Simulation summary

Crystal	Space group	Case	Theory	Remark	Static dielectric constant κ	experiment
BeZn3Te4	P-4m2	-2.4% biaxial strain in the (100) plane	r²SCAN	-	10	-
Cu4TiTe4	#121	ε_[110] = +1.5%, uniaxial	r²SCAN	-	13	-
Cs2K2OAt2	I4/mmm	-	r²SCAN	-	7	-
RbNbO3	R3m	-	PBEsol	-	27	RbNbO3 (Amm2): static permittivity = 76 (powder, 200 K, dielectric measurement)
RbLi2BiBr3Cl3	#1	under biaxial strain of -0.5% in the (100) plane	PBEsol	-	9	-
Au3NbTe4	#215	-3% biaxial strain parallel to (110), zero out-of-plane strain	PBEsol	doubtful	14	-
CsRbP2F8	#5	constrained to the CsRbAs2F8 lattice	r²SCAN	-	8	-
Y2InCu3O6	#12	-	PBEsol	-	11	-
K2LiScI2Br4	#87	under biaxial strain of +1.5% in the (110) plane	PBEsol	-	14	-
ilmenite cadmium metastannate	#148	ε_[11-20] = -1.5%, uniaxial	PBEsol	doubtful	13	-
SrCaCd4O6	C2	-	PBEsol	doubtful	20	-
strontium thioaluminate (SrAl2S4)	#97	under biaxial strain of -1.6% in the (110) plane	r2SCAN+D3(BJ)	-	8	-
BaSrO4	#65	under biaxial strain of +1% in the (100) plane	r2SCAN+D4	-	19	-
CsLiCdSe2	#119	-	PBEsol	-	11	-
KCdClBr2	#11	constrained to the RbCdClBr2 lattice	r²SCAN	-	9	-
β-silver aluminium oxide	-	[001]–[010] shear strain: +3.6%	PBEsol	doubtful	10	-
silicon(IV) oxide (SiO2)	#72	under biaxial strain of -1.2% in the (010) plane	r²SCAN	-	4	unstrained SiO2 (amorphous): static permittivity = 3.9 (298 K)
RbK2NaBr4	#10	-	PBEsol	-	7	-
K2TiF4Cl2	#12	-	PBEsol	-	9	-
Ti2Pt2TlSb	#122	-	PBEsol	doubtful	28	-
NaAlPH	#186	-	PBEsol	-	10	-
Fr2CdTe2	Ibam	-	r²SCAN	-	8	-
SrCaSn2O6	Pmc21	-	PBEsol	-	18	-
CdAlPSe	R3m	on the lattice of CdAlAsSe	PBEsol	doubtful	12	-
AgGaGeSeS3	P1	on the lattice of NaGaGeSeS3	r²SCAN	-	10	-
RaAs2O6	#162	-	PBEsol	-	11	-
Sr3SeTe2	#71	-	PBEsol	-	12	-
BaBeSbH	#156	-	PBEsol	-	14	-
KC2S2	#139	-	r²SCAN	-	6	-
CsInW2O8	#164	under biaxial strain of -3% in the (10-10) plane	PBEsol	-	6	-
hafnium zirconate (HfZrO4)	#7	-	r²SCAN	-	24	Hf0.5Zr0.5O2 (ferroelectric orthorhombic, Pca21): static permittivity = 40 (film, 10 nm, C-V measurement)
germanium disulphide (GeS2)	#33	-	PBEsol	-	10	-